Ba4Sn2SO7 (C2/m) / DFT-HSE06 / volume 18.2 Å³/atom
tetragonal NaInSnTe4 (I-4, No. 82) / DFT-HSE06 / volume 39.2 Å³/atom
orthorhombic CH2ClI (Pna2_1, No. 33), external pressure of 2 GPa / PET-MAD-S 1.6+D3(BJ) (machine-learned potential) / volume 16.8 Å³/atom; vs expt.: CH2ClI (Pna21) at ambient pressure: volume = 20.71 Å³/atom (180 K, diffraction)
monoclinic C20H8N2S4 (P2_1, No. 4), external pressure of 3 GPa / r2SCAN+D3(BJ) / volume 10.3 Å³/atom; vs expt.: C20H8N2S4 (P21) at ambient pressure: volume = 12.16 Å³/atom (298 K, diffraction)
monoclinic MgSn5Se6 (C2/m, No. 12) / DFT-r2SCAN / volume 26.5 Å³/atom
monoclinic CsAlS2 (C2/c, No. 15) / SevenNet-l3i5 (machine-learned potential) / volume 32.7 Å³/atom
triclinic C8H8Fe2N8O4S2 (P-1, No. 2) / r2SCAN+D3(BJ) / volume 12.1 Å³/atom; vs expt.: volume = 12.20 Å³/atom (183 K, diffraction)
tetragonal Ce2CuRuSi2 (P-4m2, No. 115), -1.5% (001) biaxial strain / SevenNet-l3i5 (machine-learned potential) / volume 19.0 Å³/atom
cubic H8N2ClF (F-43m, No. 216), external pressure of 7.5 GPa / DFT-r2SCAN / volume 6.6 Å³/atom
Ta6NbWC4N4 (Fmm2) / PET-OMat-S (machine-learned potential) / volume 11.1 Å³/atom
tetragonal Ge2Sn2STe3 (P4/mmm, No. 123) / PET-OMAD-S (machine-learned potential) / volume 26.8 Å³/atom
tetragonal AgCu2PSe4 (I-42m, No. 121) / DFT-r2SCAN / volume 21.7 Å³/atom